First-principles data

Calculations on the (100) surface of HgZn2S2Se (Imm2) (7.9 Å film) with HSE06@PBE yield a calculated smallest direct gap of 2.554 eV.

Calculations on WMoS2Se2 (Pm, #6) with PBE0@PBE yield a calculated smallest direct gap of 2.355 eV. Experiment gives WMoS2Se2 (alloy, P63/mmc) an optical gap of 1.74 eV (nanostructure, UV-Vis absorbance).

Calculations on the SnGeO4 (100) surface (Cmmm, #65) (12.9-Å-thick slab) with LDA yield a calculated smallest direct gap of 0.639 eV.

Calculations on the InAlAsSb (11-20) surface (R3m, #160) (6.6-Å-thick slab) with SCAN yield a calculated smallest direct gap of 0.704 eV.

Calculations on a sheet of PtPdTe2Se2 (Pm) (1 layer) with optB88-vdW yield a calculated smallest direct gap of 0.830 eV.

Calculations on the (11-20) surface of Li2Ag2Cl3Br (R3m) (7.6 Å film) with PBEsol yield a calculated smallest direct gap of 2.616 eV.

Calculations on the Al2BAs3 (11-20) surface (P3m1, #156) (9.5-Å-thick slab) with HSE06@PBE yield a calculated smallest direct gap of 1.357 eV.

Calculations on rock-salt silver chloride with PBE yield a calculated smallest direct gap of 2.910 eV. Measurements on it find a smallest direct gap of 5.15 eV (single crystal, direct transition at zone centre).

With PBE0@PBE, we obtain for the (010) facet of zirconium disulfide (ZrS2) (P21/c, #14) (12.7-Å-thick slab) a calculated smallest direct gap of 2.732 eV.

Calculations on the α-HGaO2 (010) surface (4.5-Å-thick slab) with PBE yield a calculated smallest direct gap of 2.894 eV. Experimentally, HGaO2 (Pnma) has a band gap of 4.9 eV (nanostructure, UV-vis absorption).

With r²SCAN, we obtain for the (11-20) facet of magnesium silicon nitride (MgSiN2) (R-3m, #166) (8.5-Å-thick slab) a calculated smallest direct gap of 2.931 eV. Experimentally, MgSiN2 (Pna21) has a smallest direct gap of 6.35 eV (film, optical transmittance).

With HSE06@PBE, we obtain for the AlGaN2 (100) surface (Pca21, #29) (11.0-Å-thick slab) a calculated smallest direct gap of 3.406 eV.

With r2SCAN+rVV10, we obtain for the MgZn4S5 (100) surface (I-4, #82) (17.1-Å-thick slab) a calculated smallest direct gap of 2.078 eV.

Calculations on the (010) surface of α-Bi2O3 (P21/c) (4.0 Å film) with HSE06@PBE yield a calculated smallest direct gap of 4.285 eV. When bulk Bi2O3 (β, tetragonal, P-421c) is measured, the band gap is 2.58 eV.

With LDA, we obtain for the CsKO (110) surface (F-43m, #216) (9.3-Å-thick slab) a calculated smallest direct gap of 1.187 eV.

Calculations on the (100) surface of orthorhombic ZnGeN2 (Pna21) (8.3 Å film) with HSE06@PBE yield a calculated smallest direct gap of 2.188 eV. Measurements on bulk ZnGeN2 (Pna21) find a band gap of 3.4 eV (direct).

With PBE, we obtain for the low-cristobalite gallium phosphate (110) surface (5.0-Å-thick slab) a calculated smallest direct gap of 4.620 eV. Measurements on bulk GaPO4 (P3121) find a band gap of 7.1 eV.

Calculations on the HgMg3S2Se2 (11-20) surface (P3m1, #156) (6.2-Å-thick slab) with LDA yield a calculated smallest direct gap of 2.203 eV.

With PBE0@PBE, we obtain for In4GaP5 (Imm2, #44) a calculated smallest direct gap of 2.092 eV. Measurements on Ga0.2In0.8P (alloy, F-43m) find a band gap of 1.54 eV (single crystal, 300 K, direct, absorption).

With HSE06@PBE, we obtain for Ga2PAs (C2/m, #12) a calculated smallest direct gap of 1.272 eV. In experiments on GaP0.5As0.5 (alloy, F-43m), the smallest direct gap is 2.04 eV (polycrystal, 1e+17 carriers per cm³, 300 K, electroreflectance).

With HSEsol, we obtain for the ScCuS2 (11-20) surface (P3m1, #156) (9.3-Å-thick slab) a calculated smallest direct gap of 2.158 eV. Experimentally, bulk ScCuS2 (P3m1) has a smallest direct gap of 2.3 eV (optical absorption).

With PBE+D3(BJ), we obtain for Hf2ZrTi2S10 (C2, #5) a calculated smallest direct gap of 0.679 eV.

With LDA, we obtain for HZO (HfZrO4) (P21/c, #14) a calculated smallest direct gap of 3.522 eV.

With r²SCAN, we obtain for MgO (Fm-3m) a calculated smallest direct gap of 5.313 eV. Experimentally, it has a band gap of 7.8 eV.

Calculations on monoclinic aluminum niobate (C2/m, #12) with PBEsol yield a calculated smallest direct gap of 3.826 eV.

With PBEsol, we obtain for the alpha-PbO2-type tin dioxide (001) surface (10.5-Å-thick slab) a calculated smallest direct gap of 0.664 eV. As measured, SnO2 (Pbcn) has a band gap of 3.74 eV (film, optical transmission).

With HSE06@PBE, we obtain for the wurtzite indium phosphide (10-10) surface (7.1-Å-thick slab) a calculated smallest direct gap of 1.931 eV. Experimentally, InP (P63mc) has a band gap of 1.42 eV (nanostructure, 300 K, photoluminescence).

With PBE+D3, we obtain for the (001) surface of GeSiO4 (P21) (14.1 Å film) a calculated smallest direct gap of 2.943 eV.

With PBE, we obtain for the (0001) facet of low quartz (silica) (7.3-Å-thick slab) a calculated smallest direct gap of 3.680 eV. In the lab, bulk SiO2 (P42/mnm) shows an optical gap of 8.75 eV (single crystal, 290 K, optical absorption threshold).

Calculations on the (10-10) surface of MgZnSe2 (P63mc) (3.6 Å film) with PBE yield a calculated smallest direct gap of 2.463 eV.

Calculations on the (11-20) surface of AgCoO2 (R-3m) (4.3 Å film) with r²SCAN yield a calculated smallest direct gap of 0.219 eV.

With HSE06, we obtain for CaCl2-type CaBr2 (Pnnm) a calculated smallest direct gap of 5.997 eV.